Rh in Fm-3m / GFN1-xTB (tight binding) / v_L (polycrystal): 5.101 km/s / v_t (polycrystal): 2.722 km/s / Debye temperature derived from elastic moduli: 373.6 K; vs lab value: longitudinal speed of sound 6194 m/s, or 6.194 km/s (fcc), transverse speed of sound 3470 m/s, Debye temperature 480 K (fcc)
half-Heusler yttrium platinum bismuthide / revPBE / v_L (polycrystal): 3.592 km/s / v_t (polycrystal): 1.937 km/s / Debye temperature derived from elastic moduli: 217.5 K; vs lab value: Debye temperature 222 K (single crystal, calorimetric, relaxation calorimetry)
rock-salt germanium selenide / GGA-PBE / v_L (polycrystal): 4.565 km/s / v_t (polycrystal): 2.804 km/s / Debye temperature derived from elastic moduli: 325.3 K
Ta3TiB4 in Pm-3m, no. 221 / PET-OMat-S (machine-learned potential) / v_L (polycrystal): 5.999 km/s / v_t (polycrystal): 3.390 km/s / Debye temperature derived from elastic moduli: 490.4 K
wurtzite SiGe / GFN1-xTB (tight binding) / v_L (polycrystal): 5.903 km/s / v_t (polycrystal): 3.222 km/s / Debye temperature derived from elastic moduli: 375.4 K
cubic lead hafnate in Pm-3m, no. 221 / CHGNet 0.3.0 (machine-learned potential) / v_L (polycrystal): 4.984 km/s / v_t (polycrystal): 2.443 km/s / Debye temperature derived from elastic moduli: 336.2 K
Ti4Co7Si6 in Im-3m / MACE-MPA-0 (machine-learned potential) / v_L (polycrystal): 7.332 km/s / v_t (polycrystal): 4.308 km/s / Debye temperature derived from elastic moduli: 618.0 K
Ni3Si in Pm-3m, on the lattice of Ni3Ge / PET-OMat-S (machine-learned potential) / v_L (polycrystal): 6.083 km/s / v_t (polycrystal): 3.426 km/s / Debye temperature derived from elastic moduli: 504.9 K
In2Ga2AlP5 in C2, no. 5, ordered variant in C2 / PET-OMat-S+D3(BJ) (machine-learned potential) / v_L (polycrystal): 5.570 km/s / v_t (polycrystal): 3.086 km/s / Debye temperature derived from elastic moduli: 364.1 K
diamond-cubic germanium, at 3 GPa / GGA-PBE / v_L (polycrystal): 5.072 km/s / v_t (polycrystal): 3.007 km/s / Debye temperature derived from elastic moduli: 349.6 K; vs lab value: Ge (Fd-3m) at ambient pressure: longitudinal speed of sound 5400 m/s, or 5.4 km/s (low frequency), transverse speed of sound 3.26 km/s, Debye temperature 362 K (value at 0 K)
Mn3ZnTe4 in P-43m, no. 215 / PET-OMat-S (machine-learned potential) / v_L (polycrystal): 3.472 km/s / v_t (polycrystal): 1.670 km/s / Debye temperature derived from elastic moduli: 176.7 K
Te in Pmma / MACE-MPA-0 (machine-learned potential) (remark: doubtful) / v_L (polycrystal): 2.919 km/s / v_t (polycrystal): 1.246 km/s / Debye temperature derived from elastic moduli: 131.3 K; vs lab value: Te (P3121): longitudinal speed of sound 2610 m/s, or 2.61 km/s, Debye temperature 153 K (low-temperature value); Te (P3221): transverse speed of sound 1.41 km/s (polycrystal, 98% dense, ultrasonic pulse-echo)
RbCaCl3 in Pm-3m / MACE-MPA-0 (machine-learned potential) / v_L (polycrystal): 4.070 km/s / v_t (polycrystal): 2.244 km/s / Debye temperature derived from elastic moduli: 234.5 K
HfO2 in Pa-3 / PET-MAD-S 1.6+D3(BJ) (machine-learned potential) / v_L (polycrystal): 6.263 km/s / v_t (polycrystal): 3.269 km/s / Debye temperature derived from elastic moduli: 484.3 K; vs lab value: HfO2 (P21/c): Debye temperature 484 K (polycrystal, from elastic constants, from sonic-resonance elastic moduli)
Sc3BSn in Pm-3m, on the lattice of Sc3BPb / PET-OMat-S (machine-learned potential) / v_L (polycrystal): 6.304 km/s / v_t (polycrystal): 3.957 km/s / Debye temperature derived from elastic moduli: 473.6 K
Si3As4 in P-43m, on the lattice of Ge3As4 / PET-OMat-S (machine-learned potential) / v_L (polycrystal): 4.918 km/s / v_t (polycrystal): 3.252 km/s / Debye temperature derived from elastic moduli: 366.4 K
ZnCdAl4O8 in F-43m, no. 216 / MACE-MPA-0 (machine-learned potential) / v_L (polycrystal): 7.589 km/s / v_t (polycrystal): 3.970 km/s / Debye temperature derived from elastic moduli: 608.2 K
Mg4SnSiO8 in F-43m, no. 216 / SevenNet-0+D3(BJ) (machine-learned potential) / v_L (polycrystal): 7.782 km/s / v_t (polycrystal): 4.257 km/s / Debye temperature derived from elastic moduli: 646.2 K
K2PtCl6-type rubidium hafnium chloride / PET-OMat-S+D3(BJ) (machine-learned potential) / v_L (polycrystal): 2.463 km/s / v_t (polycrystal): 1.312 km/s / Debye temperature derived from elastic moduli: 142.2 K
Al4PAs2Sb in Amm2 / GGA-PBE / v_L (polycrystal): 5.717 km/s / v_t (polycrystal): 3.281 km/s / Debye temperature derived from elastic moduli: 374.3 K
CoCu2 in Fm-3m, no. 225 / PET-OMat-S (machine-learned potential) / v_L (polycrystal): 4.058 km/s / v_t (polycrystal): 1.223 km/s / Debye temperature derived from elastic moduli: 172.8 K
Cr4CN3 in Pm-3m, no. 221, at 7.5 GPa / PET-OMat-S (machine-learned potential) / v_L (polycrystal): 7.992 km/s / v_t (polycrystal): 4.292 km/s / Debye temperature derived from elastic moduli: 698.2 K
tin nitride in I-43d, no. 220 / GGA-PBE / v_L (polycrystal): 4.673 km/s / v_t (polycrystal): 2.613 km/s / Debye temperature derived from elastic moduli: 348.9 K
W6CoCu in Pm-3, no. 200 / EAM (force field) / v_L (polycrystal): 5.072 km/s / v_t (polycrystal): 2.686 km/s / Debye temperature derived from elastic moduli: 357.1 K
B2 potassium bromide / PET-MAD-S 1.6 (machine-learned potential) / v_L (polycrystal): 2.826 km/s / v_t (polycrystal): 1.465 km/s / Debye temperature derived from elastic moduli: 154.3 K; vs lab value: KBr (Fm-3m): longitudinal speed of sound 3.08 km/s (at 298 K), transverse speed of sound 1.695 km/s (isotropic speed); KBr (cubic, Fm-3m): Debye temperature 174 K
CrHfN2 in P4/mmm, no. 123 / r²SCAN / v_L (polycrystal): 6.857 km/s / v_t (polycrystal): 4.102 km/s / Debye temperature derived from elastic moduli: 615.7 K
NbNiSi in F-43m, no. 216 / PET-OMat-S (machine-learned potential) / v_L (polycrystal): 6.286 km/s / v_t (polycrystal): 2.983 km/s / Debye temperature derived from elastic moduli: 403.1 K
cubic molybdenum trioxide / GGA-PBEsol / v_L (polycrystal): 9.293 km/s / v_t (polycrystal): 5.149 km/s / Debye temperature derived from elastic moduli: 715.2 K; vs lab value: MoO3 (Pnma): Debye temperature 340 K (calorimetric, specific heat)
Ru3RhAl4 in Im-3m, no. 229 / PET-OMat-S (machine-learned potential) / v_L (polycrystal): 6.446 km/s / v_t (polycrystal): 3.562 km/s / Debye temperature derived from elastic moduli: 495.8 K
Be5Au in F-43m / CHGNet 0.3.0 (machine-learned potential) / v_L (polycrystal): 4.861 km/s / v_t (polycrystal): 2.197 km/s / Debye temperature derived from elastic moduli: 346.7 K
Fe5MnO8 in F-43m, no. 216 / SevenNet-l3i5 (machine-learned potential) / v_L (polycrystal): 5.771 km/s / v_t (polycrystal): 2.962 km/s / Debye temperature derived from elastic moduli: 437.3 K
Co2AlGa in Fm-3m, no. 225, at the lattice parameters of Co2MnGa / PET-OMat-S (machine-learned potential) / v_L (polycrystal): 6.295 km/s / v_t (polycrystal): 3.331 km/s / Debye temperature derived from elastic moduli: 490.8 K